Simulation summary

Formula  Space group  System  Theory  Result  experiment
AlFeRuTa  F$\bar{4}$3m, no. 216  Co$_\text{Fe}$, sublattice concentration 1/8  r²SCAN  unit-cell edge length a 6.029 Å; average nearest-neighbor distance at the 8-coordinate dopant site 2.617 Å; relative change in mean atomic volume 0.286 %  -
D019 Fe3Sn  P63/mmc  Cr substituting for Fe, 1 in 18  r²SCAN  unit-cell edge length a 5.488 Å; c lattice constant 4.344 Å; average nearest-neighbor distance at the 12-coordinate dopant site 2.701 Å; relative change in mean atomic volume 0.027 %  -
beta-MoGe2  I4/mmm  Er substituting for Mo, 1 in 9  GGA-PBEsol  unit-cell edge length a 3.327 Å; c lattice constant 8.305 Å; average nearest-neighbor distance at the 10-coordinate dopant site 2.800 Å; relative change in mean atomic volume 3.264 %  -
bixbyite diindium trioxide  Ia$\bar{3}$, no. 206  Fe$_\text{In}$ (site 1 of 2), sublattice concentration 1/16  r²SCAN  unit-cell edge length a 10.11 Å; average nearest-neighbor distance at the 6-coordinate dopant site 2.067 Å; relative change in mean atomic volume -1.300 %  -
Ca2MgPd3As4  P-4m2  Au substituting for Pd (4-fold site), 1 in 12  r²SCAN  unit-cell edge length a 4.261 Å; c lattice constant 10.88 Å; average nearest-neighbor distance at the 4-coordinate dopant site 2.713 Å; relative change in mean atomic volume 0.682 %  -
P$_2$SrZn$_2$  P$\bar{3}$m1, no. 164  -  r²SCAN  unit-cell edge length a 4.079 Å; c lattice constant 7.106 Å  a = 4.1 Å (powder, Guinier X-ray diffraction)
AuCaGa  Imm2, no. 44  -  r²SCAN  unit-cell edge length a 4.520 Å; lattice parameter b 7.379 Å; c lattice constant 7.696 Å; mass density 7.937 g/cm³; mean nearest-neighbour (NN) spacing 2.782 Å; closest atom–atom distance 2.625 Å  -
PtScTi  P$\bar{6}$2m, no. 189  -  r²SCAN  unit-cell edge length a 6.593 Å; c lattice constant 4.432 Å; mass density 8.597 g/cm³; mean nearest-neighbour (NN) spacing 2.630 Å; mean bond length at the Sc site for 15-fold coordination 3.176 Å  -
IrGe  P213  -  r²SCAN  unit-cell edge length a 4.887 Å; mass density 15.07 g/cm³; mean nearest-neighbour (NN) spacing 2.553 Å; mean bond length at the Ir site for 13-fold coordination 2.815 Å  -
AcO$_3$Sc  Imma, no. 74  -  HSE  unit-cell edge length a 5.775 Å; lattice parameter b 8.193 Å; c lattice constant 5.831 Å  -
AlGa$_2$Ta  I4/mmm, no. 139  -  r²SCAN  unit-cell edge length a 3.808 Å; c lattice constant 8.530 Å; mass density 9.326 g/cm³; mean nearest-neighbour (NN) spacing 2.693 Å; closest atom–atom distance 2.693 Å  -
C$_3$Si$_4$Sn$_3$  P1, no. 1  Ge$_\text{C}$ (site 3 of 3), sublattice concentration 1/9  r²SCAN  unit-cell edge length a 3.447 Å; lattice parameter b 5.118 Å; c lattice constant 10.30 Å; average nearest-neighbor distance at the 2-coordinate dopant site 2.355 Å; relative change in mean atomic volume 5.553 %  -